Computed values

We ran HSE06 on trigonal Ga1 N1 P1 Sb1 (P3m1) and found that its volume is 18.8 Å³/atom.
We ran r²SCAN+SOC on rhombohedral Ba1 F6 W1 (R-3m) (remark: doubtful: a missing or small moment may come from starting with too little spin, or none) and found that its volume is 14.9 Å³/atom.
When MnCu4In (F-43m) is calculated with PET-OMat-S (machine-learned potential), the volume is 14.1 Å³/atom.
When orthorhombic PdSn is calculated with AM05, the volume is 18.9 Å³/atom. In the lab, PdSn (Pnma) shows a volume of 18.74 Å³/atom (diffraction).
When rhombohedral Ge4 N3 P5 (R3) is calculated with PET-OMAD-S (machine-learned potential), the volume is 14.0 Å³/atom.
We ran MACE-MPA-0 (machine-learned potential) on TiP (P-6m2) and found that its volume is 15.5 Å³/atom.
We ran PBEsol on NiGeN2 (P63/mmc) and found that its volume is 10.2 Å³/atom.
We ran PBEsol on orthorhombic In1 La1 S2 (Pmma) and found that its volume is 24.0 Å³/atom.
We ran r²SCAN+D3(BJ)-ATM on rhombohedral In2 N1 Ti2 (R-3m) and found that its volume is 16.3 Å³/atom.
When AgIn3Sb2Te2 (P-4m2) (+2% biaxial strain in the (001) plane) is calculated with PET-OMAD-S+D3(BJ) (machine-learned potential), the volume is 33.0 Å³/atom.
We ran r²SCAN+rVV10 on tetragonal Al1 Ga1 O4 S2 Y2 (I4mm) and found that its volume is 14.9 Å³/atom.
We ran PET-OMat-S+D3(BJ) (machine-learned potential) on RbCuTe (P63/mmc) and found that its volume is 29.8 Å³/atom.